DFT results

tetragonal SiS₂ by DFT (PBEsol) → computed E_gap 2.91 eV
InTe (P6₃/mmc), +0.75% uniaxial strain along [11-20] by PBE0 → computed E_gap 1.35 eV [experiment: InTe (P63/mmc): band gap = 1.8 eV (film, 2 layers, scanning tunnelling spectroscopy)]
high-temperature clinoenstatite (MgSiO3) (C2/c) by HSE06@PBE → computed E_gap 6.35 eV [experiment: MgSiO3 (enstatite, Pbca): band gap = 8.8 eV (300 K, normal-incidence specular reflectance)]
simple cubic Se, at 4 GPa by DFT (PBEsol) → computed E_gap 0.00 eV [experiment: Se (P3121) at ambient pressure: band gap = 1.74 eV]
3C-SiC (F4̄3m), -1.5% uniaxial strain along [001], other dimensions held by DFT-LDA → computed E_gap 1.16 eV [experiment: unstrained SiC (3C, F-43m): band gap = 2.2 eV (298 K)]
SnSi7Ge8 (Pm) by HSE06@PBE (remark: doubtful: the step to a band edge, which was taken from another method's bands, may not hold here) → computed E_gap 0.79 eV
NaTlSb₂Se₄ (C2/m) by DFT (PBE) → computed E_gap 0.24 eV
Pb₂ZrSnO₆ (R3m), -1.5% uniaxial strain along [0001] by DFT (PBE) → computed E_gap 2.94 eV
rock-salt MgSe (Fm3̄m) by PBE0 → computed E_gap 3.31 eV [experiment: MgSe (zinc blende, F-43m): band gap = 4.05 eV (300 K)]
BaZr2O5 (C2/m) by HSE06 hybrid DFT → computed E_gap 4.65 eV
Ge2SiN4 (Imma), -3% biaxial strain in the (001) plane by DFT (PBE) → computed E_gap 2.19 eV
ZrMoN2 (P-6m2), -0.5% biaxial strain in the (0001) plane by r2SCAN meta-GGA → computed E_gap 0.00 eV
Nb₂MoVO₈ (Pm), -1% uniaxial strain along [100] by BLYP → computed E_gap 0.00 eV
calcite-type AlBO₃ by r2SCAN meta-GGA → computed E_gap 6.85 eV
Sb₄Bi₃Br₃ (C2/m), at 2 GPa by DFT (PBEsol) → computed E_gap 0.00 eV
CrOCl, sheet by WC → computed E_gap 0.71 eV
hexagonal Gd₂O₃ (P3̄m1), +1% biaxial strain in the (0001) plane by HSE06 hybrid DFT (remark: doubtful: the k-points may have missed a band edge, or a crossing of bands) → computed E_gap 5.56 eV [experiment: unstrained Gd2O3 (Ia-3): band gap = 5.2 eV]
SnSSe (P3m1), P3m1 order with 20% unlike pairs by rev-vdW-DF2 → computed E_gap 0.47 eV [experiment: SnSSe (alloy, P-3m1): band gap = 1.59 eV (nanostructure, diffuse reflectance)]
Fe₇Si₄ (P6̄m2) by DFT (PBE) → computed E_gap 0.00 eV
InGa₃Al₂As₆ (Cm) by PBE0@PBE → computed E_gap 1.49 eV
K₄PbTe₃ (I4/mcm), on the lattice of Tl4PbTe3 by PBE0 → computed E_gap 1.97 eV
Pb₂FeTaO₆ (Fm3̄m), +3% uniaxial strain along [111], other dimensions held by r²SCAN0 (remark: not the ground state) → computed E_gap 4.11 eV
NaSnN (P63mc) by SCAN → computed E_gap 1.41 eV
vacancy-ordered double perovskite Cs₂ZrI₆ by HSE06 hybrid DFT → computed E_gap 2.64 eV
AlInGa₂O₆ (P3̄m1), -1% biaxial strain in the (0001) plane by HSE06 hybrid DFT → computed E_gap 3.97 eV
tetragonal SrSnO₃ by DFT (PBE) → computed E_gap 1.58 eV [experiment: SrSnO3 (Pnma): band gap = 3.9 eV (powder, 295 K, UV-Vis-NIR reflectance)]
SrAl2ZrO6 (R32) by DFT-LDA → computed E_gap 3.58 eV
VWCN (R3m), +2% uniaxial strain along [0001], other dimensions held by DFT (PBEsol) → computed E_gap 0.00 eV
CoNiGe₄ (R3̄m), on the lattice of RuNiGe4 by LAK → computed E_gap 0.00 eV
Bi₄S₃Te₃, 2D sheet, +2.4% biaxial strain in its plane by HSE06 hybrid DFT → computed E_gap 0.88 eV
GaAlN₂ (Pmn2₁), at 2 GPa by HSE06@PBE → computed E_gap 4.37 eV
WMoS₂Se₂ (P3m1), at 1 GPa by GLLB-SC → computed E_gap 1.05 eV [experiment: WMoS2Se2 (alloy, P63/mmc): optical gap = 1.74 eV (nanostructure, UV-Vis absorbance)]